rVV10 run on BiS2 [No. 12] (remark: without LO-TO splitting) finished: highest optical phonon frequency at Γ = 457 1/cm
LC-ωPBE run on ordered LiMg0.5Zn0.5Bi [No. 115] finished: mean atomic volume = 23 Å³/atom
r2SCAN+rVV10 run on Ti2SSe2Te [P3m1] finished: near-Fermi-level density of states (DOS, window half-width ≈ 0.2 eV) = 0.324 states/eV per atom
GGA-PBEsol run on Y3Ni2CuAl3 [No. 189] finished: mean atomic volume = 18 Å³/atom
PBEsol on HSE06 bands + spin-orbit coupling run on ordered Sc0.25Ga0.25Al0.5N [No. 160], ε_biax = +2.25% in the (0001) plane finished: one-third of the trace of the electron mobility tensor at 300 K = 921.6 cm²/Vs, average in-plane electron mobility at 300 K (strain plane) = 1017 cm²/Vs, 300 K electron mobility, perpendicular to the plane of strain = 730.8 cm²/Vs, direction-averaged hole drift mobility at 300 K = 22.30 cm²/Vs, hole mobility at 300 K averaged over directions in the strained plane = 33.18 cm²/Vs, hole mobility perpendicular to the strained plane at 300 K = 0.530 cm²/Vs
r²SCAN run on NbPd6Zn [No. 123] finished: mean atomic volume = 15 Å³/atom
r²SCAN run on FeGa2Se4 [No. 82] (remark: doubtful: it includes the strain energy of another functional's geometry) finished: formation energy = -0.6 eV per atom
HSE run on ordered Cd0.75Hg0.25S0.5Te0.5 [No. 156] finished: calculated energy gap = 0.2 eV
GGA-PBEsol run on Hf2V3Ni [No. 166] finished: near-Fermi-level density of states (DOS, window half-width ≈ 0.2 eV) = 0.943 states/eV per atom, shear modulus (VRH average) = 68.97 GPa, polycrystalline Young's modulus (Hill) = 182.4 GPa, stiffness matrix element C11 = 247.3 GPa, stiffness matrix element C12 = 124.9 GPa, stiffness matrix element C13 = 128.2 GPa
GGA-PBEsol run on ordered Cd0.2Hg0.2Zn0.6S [No. 44] finished: mean atomic volume = 21 Å³/atom
RPA@PBEsol run on CrNi [No. 123] (remark: doubtful: it includes the strain energy of another functional's geometry) finished: formation energy = 0.1 eV per atom
TPSS run on Al6P5Sb [No. 156] finished: formation energy = -0.5 eV per atom
GGA-PBEsol run on LiBaScAs2 [No. 119] finished: stiffness matrix element C13 = 31.10 GPa, stiffness matrix element C33 = 57.79 GPa, stiffness matrix element C44 = 23.13 GPa, Poisson's ratio (Voigt–Reuss–Hill average) = 0.262, aggregate compressional wave velocity VP = 4.124 km s⁻¹, polycrystalline shear wave velocity = 2.341 km s⁻¹
HSE run on Ge2SeS [Pmc21] finished: calculated energy gap = 1.5 eV [measured: Ge2SeS (alloy, Pnma): band gap 1.38 eV (polarised absorption and photoreflectance)]
GGA-PBEsol run on Fe5Ni [No. 123], uniaxial strain ε = +3% along [001] (remark: not the ground state; without LO-TO splitting) finished: highest optical phonon frequency at Γ = 311 1/cm
r²SCAN run on HfPd4Au [No. 216] finished: mass density = 13.53 g/cm3, average nearest-neighbour interatomic distance = 2.737 angstrom, lattice constant a = 7.327 angstrom, mean distance d_avg of the 6 nearest atoms from the Pd site = 2.591 angstrom
vdW-DF3-opt2 run on Nb3WS8 [C2/m] finished: mean atomic volume = 18 Å³/atom
optB88-vdW run on BN [No. 216], uniaxial strain ε = +2.4% along [001] finished: strain energy Es = 7.490 meV atom⁻¹, uniaxial tensile stress (negative in compression) = 17.42 GPa
r2SCAN+rVV10 run on Sc2HfO5 [No. 63] (remark: doubtful: it includes the strain energy of another functional's geometry) finished: formation energy = -3.9 eV per atom
MVS run on ordered In0.25Ga0.75N [No. 38], ε_biax = -2% in the (001) plane finished: calculated energy gap = 1.5 eV [measured: In0.25Ga0.75N (alloy, wurtzite, P63mc): band gap 2.71 eV (film, spectroscopic ellipsometry)]
r²SCAN run on TiW5 [No. 164] finished: formation energy = -0.1 eV per atom
r²SCAN run on CaCuF6 [No. 148], ε_biax = -1.6% in the (0001) plane (remark: doubtful: two programs disagree under PBEsol) finished: lattice constant a = 4.936 angstrom, c = 14.37 angstrom, strain along the (0001) plane normal = 1.193 %
SevenNet-0 (machine-learned potential) run on Sc2CdIn [No. 225] finished: formation energy = -0.4 eV per atom
r2SCAN+D3(BJ)-ATM run on α-cristobalite AlPO4 finished: calculated energy gap = 6.4 eV [measured: AlPO4 (phase not stated): optical gap 8.1 eV]